Simulation summary

In experiments on NbCr2 (Fd-3m), the volume is 14.13 Å³/atom (diffraction). At the GGA-PBE level, NbCr2 in P63/mmc shows a volume of 14.0 Å³/atom.
At the LDA level, Co₂NiSi₆ in Immm, no. 71 shows a volume of 12.4 Å³/atom.
In experiments on In2Ge2O7 (C2/m) at ambient pressure, the volume is 12.73 Å³/atom (300 K, diffraction). At the revPBE level, thortveitite-type In₂Ge₂O₇ in C2/m, no. 12 (P = 6 GPa) shows a volume of 13.3 Å³/atom.
According to GGA-PBEsol, Ca₂ZrPtO₆ in C2/m, no. 12 has a formation energy of -2.52 eV/atom.
According to GGA-PBEsol, PbIn9 in C2 has a ⟨d⟩ from the In site to its 6 NNs of 3.213 Å.
According to rev-vdW-DF2, CdHgH₂F₂ in Cmmm, no. 65 has a mean density of states in a window of roughly ±0.2 eV centred on EF of 0.165 states/eV per atom.
According to GGA-PBEsol, CsRbGe₂I₆ in Pm, no. 6 has a volume of 41.8 Å³/atom.
At the AM05 level, Ga₂AlPAs₂ in P3m1, no. 156 (+1.5% equibiaxial strain in (112̄0)) shows a me* of 0.06 m0.
According to GGA-PBEsol, Sr₂TiSnO₆ in P4/mmm, no. 123 has a volume of 12.6 Å³/atom.
At the r²SCAN level, PbZnS₂ in P4̄m2, no. 115 shows a me* of 0.36 m0.
At the r²SCAN level, LaBiAl₂O₆ in R32, no. 155 (-4.5% equibiaxial strain in (0001)) shows a calculated min. direct gap of 3.453 eV.
According to GGA-PBEsol, Pb₂STe in C2/m, no. 12 (+3% [001] uniaxial strain, lateral dimensions fixed) has a ⟨dNN⟩ of 3.019 Å, a shortest S–neighbor distance in the first coordination shell of 2.940 Å and a distance from S to its farthest first-shell neighbor of 3.129 Å.
According to GGA-PBE, MgCdGa₄O₈ in F4̄3m, no. 216 has a me* of 0.23 m0.
At the GGA-PBEsol level, Mg₄GeSiO₈ in P3m1, no. 156 (+1.6% [0001] uniaxial strain, lateral dimensions fixed) shows a ⟨dNN⟩ of 1.817 Å, a shortest Ge–neighbor distance in the first coordination shell of 1.740 Å and a distance from Ge to its farthest first-shell neighbor of 1.793 Å.
According to PBE+U, Cs₃MnNi₂F₉ in P6₃/mmc, no. 194 has a unit-cell parameter a of 6.196 Å and a cell length c of 14.91 Å.
According to GGA-PBEsol, ScTaO₄ in Pnc2, no. 30 (uniaxial strain ε = +1.6% along [001]) has a softest optical mode frequency at q = 0 (negative if unstable) of 132.7 cm-1.
At the MS2 level, Ge in Ia-3 shows a calculated electronic band gap of 0.00 eV.
In experiments on InP (F-43m), the volume is 25.41 Å³/atom (diffraction). According to PET-OMat-S (machine-learned potential), rock-salt InP has a volume of 21.2 Å³/atom.
According to PBE0@PBE, Cd₃Mg₃SeTe₅ in Cm, no. 8 has a calculated electronic band gap of 2.67 eV.
At the GGA-PBEsol level, Al5PAs4 in R3m (remark: without LO-TO splitting) shows a highest optical phonon frequency at Γ of 434 cm-1.
As measured, ZnSiO3 (C2/c) has a volume of 11.05 Å³/atom (diffraction). According to PET-OMat-S (machine-learned potential), ZnSiO₃ in R3c, no. 161 has a volume of 8.7 Å³/atom.
According to GGA-PBE, LaAgZn in P6̄m2, no. 187 (uniaxial strain ε = +2% along [112̄0]) has a cell length c of 3.643 Å, a density ρ of 7.198 g cm⁻³, a ⟨dNN⟩ of 2.910 Å, a shortest La–neighbor distance in the first coordination shell of 3.273 Å, a distance from La to its farthest first-shell neighbor of 3.643 Å and an average transverse strain of -0.818 %.
Experimentally, unstrained GeSe (Pnma) has a volume of 22.57 Å³/atom (diffraction). According to rev-vdW-DF2, α-GeSe in Pnma (-1.6% biaxial strain in the (100) plane) has a volume of 22.8 Å³/atom.
According to GFN1-xTB (tight binding), MgTi2O4 in Fd-3m (at 10 GPa) has a mean density of states in a window of roughly ±0.4 eV centred on EF of 0.862 states/eV per atom.
According to GGA-PBEsol, Sr₂SiMnO₆ in P3̄m1, no. 164 (remark: not the ground state) has a total magnetic moment per atom of 0.30 Bohr magnetons per atom.
At the PBE+D2 level, rhombohedral MoS₂ shows a calculated electronic band gap of 0.76 eV.
As measured, K5SnAs3 (P21/c) has a = 9.219 Å (single crystal, 293 K, single-crystal X-ray diffraction, on the paper's own axes). According to GGA-PBEsol, K₅SnAs₃ in P2₁/c, no. 14 (+1% equibiaxial strain in (001)) has a unit-cell parameter a of 9.299 Å, a b lattice parameter of 8.340 Å, a cell length c of 17.67 Å, a density ρ of 3.071 g cm⁻³, a ⟨dNN⟩ of 3.026 Å and a shortest As–neighbor distance in the first coordination shell of 2.636 Å.
At the GGA-PBEsol level, SnPbGe₂ in Pmm2, no. 25 (under biaxial strain of -2.4% in the (100) plane, other dimensions fixed) shows a ⟨dNN⟩ of 2.577 Å, a shortest Pb–neighbor distance in the first coordination shell of 2.673 Å and a distance from Pb to its farthest first-shell neighbor of 2.816 Å.
At the MACE-MPA-0+D3(BJ) (machine-learned potential) level, GeSiO₄ in I4̄, no. 82 shows a volume of 15.4 Å³/atom.
At the r²SCAN level, an ultrathin sheet of W₂MoReSeS₇ shows a calculated electronic band gap of 0.00 eV.
At the GGA-PBE level, Y₂CdP₂Br₂ in R3m, no. 160 (under biaxial strain of +1.5% in the (0001) plane, other dimensions fixed) shows an E_strained − E_unstrained of 3.658 meV/atom and an average of the two in-plane principal stresses (tension taken as positive) of 1.367 GPa.
According to LDA, CdCrTe₂ in R3m, no. 160 has a total magnetic moment per atom of 1.00 Bohr magnetons per atom.